alpha-GeTe [R3m] by DFT (PBEsol) → volume per atom 26 A^3/atom [measured: GeTe (Fm-3m): volume 27.16 Å³/atom (diffraction)]
rutile (TiO$_{2}$), +0.5% biaxial strain parallel to (001) by AM05 (remark: without LO-TO splitting) → highest optical phonon frequency at Γ 780 cm⁻¹ [measured: unstrained TiO2 (rutile, P42/mnm): highest zone-centre phonon 826 cm⁻¹ (Raman-active B2g mode)]